Task: estimate the r²SCAN result for L10 manganese aluminum (ε_biax = -2.4% in the (110) plane) (remark: without LO-TO splitting).
Answer: maximum zone-center phonon frequency (no LO-TO splitting) 346 1/cm

Q: What does PET-OMat-S (machine-learned potential) give for Hf2ZrTa3Cr6 in Cmmm (remark: without LO-TO splitting)?
A: The maximum zone-center phonon frequency (no LO-TO splitting) is 219 1/cm.

Q: What does r²SCAN give for paramontroseite vanadium dioxide in Pnma (ε_biax = +2% in the (001) plane) (remark: without LO-TO splitting)?
A: The maximum zone-center phonon frequency (no LO-TO splitting) is 603 1/cm.
In the lab, unstrained VO2 (low-temperature phase, P21/c) shows a highest zone-centre phonon of 710 cm⁻¹ (infrared-active, E perpendicular to a_m, infrared spectroscopy).

Q: What does r²SCAN give for tricalcium tungstate (Ca3WO6) in C2/m (remark: without LO-TO splitting)?
A: The maximum zone-center phonon frequency (no LO-TO splitting) is 825 1/cm.
In experiments on Ca3WO6 (P21/c), the highest zone-centre phonon is 810 cm⁻¹ (polycrystal, Raman).

Q: What does PBEsol+D3 give for fluorine (F) in R-3m (at p = 3 GPa) (remark: without LO-TO splitting)?
A: The maximum zone-center phonon frequency (no LO-TO splitting) is 999 1/cm.

Task: estimate the MACE-MPA-0 (machine-learned potential) result for Nb4Ta3Mo2 in P-3m1 (remark: without LO-TO splitting).
Answer: maximum zone-center phonon frequency (no LO-TO splitting) 212 1/cm

Task: estimate the GGA-PBEsol result for Ti6O in P-31m (remark: without LO-TO splitting).
Answer: maximum zone-center phonon frequency (no LO-TO splitting) 516 1/cm

Q: What does r²SCAN give for CdZn3Se2Te2 in Cm (ε_biax = +1.2% in the (001) plane) (remark: without LO-TO splitting)?
A: The maximum zone-center phonon frequency (no LO-TO splitting) is 201 1/cm.

Q: What does r²SCAN give for BaMnWO6 in P312 (under uniaxial strain of +1% in the [11-20] direction) (remark: without LO-TO splitting)?
A: The maximum zone-center phonon frequency (no LO-TO splitting) is 798 1/cm.

Task: estimate the r²SCAN result for Nb2RuNiSn2 in I-42d (remark: without LO-TO splitting).
Answer: maximum zone-center phonon frequency (no LO-TO splitting) 248 1/cm

Q: What does r2SCAN+D3(BJ) give for beryllia (BeO) in I4/m (remark: without LO-TO splitting)?
A: The maximum zone-center phonon frequency (no LO-TO splitting) is 1077 1/cm.
In the lab, BeO (bromellite, P63mc) shows a highest zone-centre phonon of 1097 cm⁻¹ (Raman).

Task: estimate the r²SCAN result for Ga2Al2AsSb3 in R3m (remark: without LO-TO splitting).
Answer: maximum zone-center phonon frequency (no LO-TO splitting) 358 1/cm

Q: What does r²SCAN give for titanium orthosilicate (TiSiO4) in Cmmm (at p = 5 GPa) (remark: without LO-TO splitting)?
A: The maximum zone-center phonon frequency (no LO-TO splitting) is 897 1/cm.

Q: What does GGA-PBEsol give for TlAsSe2 in R3m (on the lattice of TlAsTe2) (remark: without LO-TO splitting)?
A: The maximum zone-center phonon frequency (no LO-TO splitting) is 180 1/cm.

Task: estimate the GGA-PBEsol result for Cs2CaCd2S4 in C2/m (under uniaxial strain of +2.4% in the [100] direction) (remark: without LO-TO splitting).
Answer: maximum zone-center phonon frequency (no LO-TO splitting) 289 1/cm

Q: What does GGA-PBEsol give for La2ScInO6 in R-3 (same cell size and shape as La2AlInO6) (remark: without LO-TO splitting)?
A: The maximum zone-center phonon frequency (no LO-TO splitting) is 765 1/cm.

Q: What does PET-OMat-S (machine-learned potential) give for TaVPt6 in Cmmm (ε_biax = +1.6% in the (001) plane) (remark: without LO-TO splitting)?
A: The maximum zone-center phonon frequency (no LO-TO splitting) is 181 1/cm.

Q: What does PET-OMAD-S (machine-learned potential) give for BaMgW2O8 in I-4m2 (remark: without LO-TO splitting)?
A: The maximum zone-center phonon frequency (no LO-TO splitting) is 989 1/cm.

Task: estimate the r2SCAN+D4 result for zinc blende ZnS in F-43m (under uniaxial strain of -1% in the [001] direction) (remark: without LO-TO splitting).
Answer: maximum zone-center phonon frequency (no LO-TO splitting) 280 1/cm
Measurements on unstrained ZnS (F-43m) find a highest zone-centre phonon of 277 cm⁻¹ (Raman scattering at room temperature).

Task: estimate the rVV10 result for GeBiTe3 in R-3 (+4.5% uniaxial strain along [1-100]) (remark: without LO-TO splitting).
Answer: maximum zone-center phonon frequency (no LO-TO splitting) 264 1/cm

Task: estimate the HSE06 result for ditantalum silicide (Ta2Si) in P-3m1 (under biaxial strain of -3% in the (10-10) plane, other dimensions fixed) (remark: without LO-TO splitting).
Answer: maximum zone-center phonon frequency (no LO-TO splitting) 477 1/cm

Q: What does MACE-MPA-0 (machine-learned potential) give for Sr3Sc4O9 in R3 (remark: without LO-TO splitting)?
A: The maximum zone-center phonon frequency (no LO-TO splitting) is 693 1/cm.

Task: estimate the r²SCAN result for BaGaAlSe4 in P4/nbm (under biaxial strain of +1.5% in the (001) plane, other dimensions fixed) (remark: without LO-TO splitting).
Answer: maximum zone-center phonon frequency (no LO-TO splitting) 395 1/cm

Q: What does HSE06 give for TaCr2SiC4 in P3m1 (at p = 4.5 GPa) (remark: without LO-TO splitting)?
A: The maximum zone-center phonon frequency (no LO-TO splitting) is 745 1/cm.